DFT results

Ag_Ti (site 2 of 3) in Ti3WAl2C2 in P3m1, trigonal (on 1 of 12 sublattice sites) was studied in PBEsol, where its ΔE_sub equals 4.00 eV.

Within PBEsol, In substituting for Sn in Ga5AlSn in P4/mmm (1 in 4) is found to have a ΔE_sub of 0.03 eV.

Within PBEsol+SOC, neutral Hf_Fe in Hf2FePtSb2 in I-42d, tetragonal (calculated in a cell of 24 atoms) (remark: doubtful: the moment doesn't fit the electron count, so bands are partly filled on this k-mesh) is found to have a total spin moment per cell of 3.43 μB, a maximum spin magnetic moment on a single atom of 0.865 μB and a largest absolute orbital contribution to an atom's magnetic moment of 0.065 μB.

The (001) surface of ScGe3 in Cmcm (7.6 Å film) was studied in r2SCAN, where its density of states N(E) averaged over approximately EF ± 0.2 eV equals 0.352 states/eV per atom.

Within HSE06, a neutral H interstitial in WMo2Se2Te4 in P-6m2 (36-atom cell) (remark: doubtful) is found to have a total spin moment per cell of 1 μB.

Pb_Sn in a sheet of SnPt2Se6 (on 1 of 4 sublattice sites) was studied in r2SCAN, where its unit-cell edge length a equals 6.500 Å, its z_max − z_min of the atomic positions equals 2.839 Å, its mean dopant-site bond length (CN = 6) equals 2.794 Å and its areal strain based on area per atom equals 0.692 %.

the LaScAl2O6(100) surface in Imm2, orthorhombic (film thickness 7.9 Å) was studied in SevenNet-l3i5 (machine-learned potential) (remark: doubtful: the cell's symmetry or starting geometry may have kept it from a lower structure), where its surface energy σ equals 1.46 J/m2.

Within PBEsol, Au_Pd in MgRh2PdB in P2/m, monoclinic (on 1 of 6 sublattice sites) is found to have a ΔE_sub of 0.35 eV.

The (110) surface of Au3Ag2 in I4/mmm (4.0 Å film) was studied in r2SCAN (remark: doubtful), where its workfunction equals 4.97 eV.

Within rev-vdW-DF2, Bi substituting for Sb (site 3 of 4) in La4Ni3Sb8 in P-4m2 (12.5% Bi) is found to have a density of states N(E) averaged over approximately EF ± 0.4 eV of 0.585 states/eV per atom.

A neutral Ag vacancy in Ba2AgZn4Al3 in P-4m2 (40-atom cell) was studied in r2SCAN, where its avg. 1NN radial relaxation around the defect (+ outward, − inward) equals -0.041 Å and its maximum atomic displacement in the host lattice equals 0.066 Å.

Cu2GeSe3 in Cc, monoclinic was studied in LDA (remark: doubtful: it includes the strain energy of another functional's geometry), where its formation energy per atom equals -0.21 eV per atom. Measurements on it find a formation enthalpy of -173.9 kJ/mol, or -0.3004 eV/atom (powder, 298 K, EMF with a solid Cu+ electrolyte).

Hf3Fe2Cu in P4/mmm, tetragonal was studied in SevenNet-0 (machine-learned potential), where its stiffness matrix element C44 equals 7.94 GPa, its ν_VRH equals 0.454, its polycrystalline P-wave velocity equals 3.635 km s⁻¹, its transverse elastic wave velocity in the polycrystal equals 1.055 km s⁻¹ and its θD from elastic constants equals 141.8 K.

the ordered ZnSe0.5Te0.5(110) surface in I-42d, tetragonal (film thickness 18.6 Å) was studied in r2SCAN, where its valence band maximum below the vacuum level equals 5.66 eV.

Zn_Co (next to 4 Co and 4 Ir) in IrCo2Ga in F-43m, cubic (on 1 of 16 sublattice sites) was studied in PBEsol, where its unit-cell edge length a equals 5.813 Å, its mean dopant-site bond length (CN = 8) equals 2.548 Å and its lattice volume change on a per-atom basis equals 0.399 %.

the Zr2TiO6(101) surface in P42/mnm, tetragonal (film thickness 8.5 Å) was studied in HISS, where its calculated minimum direct energy gap equals 6.357 eV.

Within r2SCAN, neutral Ta_Nb (next to 4 Mo and 4 Nb) in TaNb2Mo3 in Pmma, orthorhombic (calculated in a cell of 24 atoms) is found to have an avg. 1NN radial relaxation around the defect (+ outward, − inward) of 0.003 Å and a maximum atomic displacement in the host lattice of 0.010 Å.

In substituting for Pb in LiGaPb2O6 in P-31m (1 in 6) was studied in LDA (remark: doubtful: it includes the strain energy of another functional's geometry), where its ΔE_sub equals -0.21 eV.

Within PBEsol, neutral V_Ta in TaAu5 in P4/mmm, tetragonal (calculated in a cell of 24 atoms) is found to have a density of states N(E) averaged over approximately EF ± 0.4 eV of 0.449 states/eV per atom.

A neutral O interstitial in MoRh2Al in P4/mmm (32-atom cell) was studied in TM, where its density of states N(E) averaged over approximately EF ± 0.4 eV equals 0.462 states/eV per atom.

Within HSE06, Pb_Al (next to 1 Al and 11 Cu) in Cu8Al3 in C2/m, monoclinic (doped with 16.7% lead) is found to have a density of states N(E) averaged over approximately EF ± 0.4 eV of 0.213 states/eV per atom.

P substituting for O (next to 2 Ca and 3 In) in CaIn2O4 in Cmcm (1 in 16) was studied in DD-PBE0, where its calculated highest occupied to lowest unoccupied eigenvalue gap equals 1.547 eV, its total spin moment per cell equals 1 μB and its maximum spin magnetic moment on a single atom equals 0.417 μB.

Within vdW-DF2, N_O (site 1 of 3) in ZnSiO3 in R3m, rhombohedral (doped with 16.7% nitrogen) is found to have a total spin moment per cell of 1 μB and a maximum spin magnetic moment on a single atom of 0.515 μB.

hexagonal Ni3Sn was studied in revTPSS (remark: doubtful: the average over energy may be far from the value at the Fermi level itself, and can even change the other way), where its density of states N(E) averaged over approximately EF ± 0.4 eV equals 0.829 states/eV per atom.